Simulation summary

Q: What does r2SCAN+rVV10 give for rhombohedral Ba₂CaCu₂Si₂ (space group R3̄m) (remark: the magnetic order is undecided)?
A: The maximum local magnetic moment is 0.02 μ_B, the μ_0M is 0.02 T and the magnitude of the spin polarisation of the Fermi-level density of states is 16 %.

Q: What does r²SCAN give for monoclinic VRu₂Ir₂ (space group C2/c)?
A: The ΔH_f is -0.30 eV atom⁻¹.

Task: estimate the r2SCAN+rVV10 result for Cs3InSb2 (space group Ibam).
Answer: ΔH_f -0.61 eV atom⁻¹

Task: estimate the r²SCAN result for the (100) surface of DyAlO3 (space group Pnma).
Answer: surface energy per unit area 1.88 J/m^2

Task: estimate the r²SCAN result for tetragonal Sc₃Hf₄NbN₈ (space group P4/mmm).
Answer: mass density 9.64 g/cm^3, E_hull (compound itself excluded from the hull) 37 meV per atom, crystal binding energy relative to isolated atoms 7.11 eV atom⁻¹ and density of states at the Fermi level 0.29 per eV per atom

Q: What does GGA-PBEsol give for monoclinic Zr₂GeO₆ (space group C2/c)?
A: The shear modulus μ is 61 GPa and the Young's modulus is 167 GPa.

Task: estimate the r²SCAN result for CaTc2O8 (space group P-3m1).
Answer: mass density 3.01 g/cm^3, E_hull (compound itself excluded from the hull) -138 meV per atom and crystal binding energy relative to isolated atoms 5.33 eV atom⁻¹

Q: What does r²SCAN give for the (210) facet of orthorhombic Tc₂P (space group Pnma)?
A: The work function Φ is 4.79 eV.

Q: What does r2SCAN+rVV10 give for tetragonal Si₉Se₂ (space group P4̄m2)?
A: The net magnetization is 0.00 μ_B/atom.

Task: estimate the the study of adsorption in HSE06 (starting from r2SCAN's structures) result for the (110) surface of MgGa2SiP4 (space group Pmn21).
Answer: HSE06 ΔE_ads(H) 0.60 eV

Q: What does r2SCAN+rVV10 give for triclinic MnBeZn₄In₁₂Sn₆Sb₂₄ (space group P1)?
A: The net magnetization is 0.00 μ_B/atom.

Q: What does r²SCAN give for tetragonal TaW₂Ge (space group P4/nmm)?
A: The V/N is 16.2 Å³/atom.

Q: What does r2SCAN+rVV10 give for the (001) facet of tetragonal CsCu₂Sb (space group P42₁2)?
A: The work function Φ is 1.40 eV.

Q: What does r²SCAN give for tetragonal SrLaSc₃RuSn₂ (space group P4/mmm)?
A: The ΔH_f is -0.72 eV atom⁻¹.

Task: estimate the r²SCAN result for the (001) facet of orthorhombic BaYGe (space group Pnma).
Answer: work function Φ 2.17 eV

Q: What does r²SCAN give for the (022̄1) facet of rhombohedral TlBa₂TaO₆ (space group R3̄)?
A: The surface energy per unit area is 1.07 J/m^2.

Task: estimate the r²SCAN result for K₂Zn(SO₄)₂·6H₂O Tutton salt.
Answer: mass density 2.28 g/cm^3, E_hull (compound itself excluded from the hull) -8 meV per atom and crystal binding energy relative to isolated atoms 3.87 eV atom⁻¹
Experiment gives K2Zn(SO4)2·6H2O (P21/c) a density of 2.2458 g/cm³ (293 K).

Task: estimate the r²SCAN result for the (101) surface of CaPdAlSi2 (space group I-4m2).
Answer: surface energy per unit area 1.21 J/m^2

Q: What does GGA-PBEsol give for trigonal Zr₅In₂C₃H₂ (space group P3m1)?
A: The mass density is 6.84 g/cm^3, the E_hull (compound itself excluded from the hull) is 15 meV per atom and the density of states at the Fermi level is 0.28 per eV per atom.

Task: estimate the the study of a defect (r2SCAN, against HSE06's band edges, with one trapped carrier's self-interaction removed) result for Be on B's site in BiSiBO5 (space group P31).
Answer: defect formation energy at mid-gap under the most favorable growth conditions -0.20 eV

Q: What does r2SCAN+rVV10 give for Ni4Ir2Pt4Cu18Ga4C (space group P2/m) (no spin)?
A: The V/N is 12.1 Å³/atom.

Q: What does the study of a defect (r2SCAN, against HSE06's band edges) give for Li incorporated on the Zn sublattice in rhombohedral PbZn₂GeO₆ (space group R3)?
A: The dopant formation energy at mid-gap is 0.94 eV.

Task: estimate the r²SCAN result for InAlO3 (space group C2/m).
Answer: area-weighted mean surface energy from the Wulff construction 0.97 J/m^2, percentage of total facet area from the dominant form in the equilibrium morphology 48 %, flatness of the crystal's equilibrium form 2.13, elongation of the crystal's equilibrium form 1.16, Wulff crystal sphericity 0.79 and formation energy at a particle size of 5 nm -2.436 eV atom⁻¹

Q: What does r²SCAN give for cubic sodium bismuth disulfide (space group Fd3̄m)?
A: The calculated lowest direct bandgap is 2.25 eV.
When NaBiS2 (alloy, Fm-3m) is measured, the band gap is 1.4 eV (nanostructure, optical absorption).

Task: estimate the r²SCAN result for the (0001) facet of trigonal YGa₂Al (space group P3̄m1).
Answer: surface energy per unit area 0.96 J/m^2

Q: What does r²SCAN give for Hf29TiO32N18 (space group Cm)?
A: The mass density is 8.97 g/cm^3, the E_hull (compound itself excluded from the hull) is 34 meV per atom and the crystal binding energy relative to isolated atoms is 7.60 eV atom⁻¹.

Task: estimate the r²SCAN result for the (101̄2) facet of hexagonal CaY₃CuAu₃Si₄ (space group P6₃/mmc).
Answer: surface energy per unit area 1.37 J/m^2

Q: What does r²SCAN give for orthorhombic niobium oxide trifluoride (space group Imm2)?
A: The calculated lowest direct bandgap is 4.40 eV.

Task: estimate the r²SCAN result for tetragonal ReFeIr₂ (space group P4/mmm).
Answer: net magnetization 0.00 μ_B/atom

Q: What does r²SCAN give for rhombohedral ZrNbC₂ (space group R3̄m)?
A: The net magnetization is 0.00 μ_B/atom.

Q: What does r²SCAN give for the (001) facet of triclinic Be₈Ge₈BiP₁₅ (space group P1) (remark: may be polar)?
A: The surface energy per unit area is 0.98 J/m^2.

Task: estimate the r2SCAN+rVV10 result for monoclinic CsNa₃In₄Te₈ (space group Cc).
Answer: net magnetization 0.00 μ_B/atom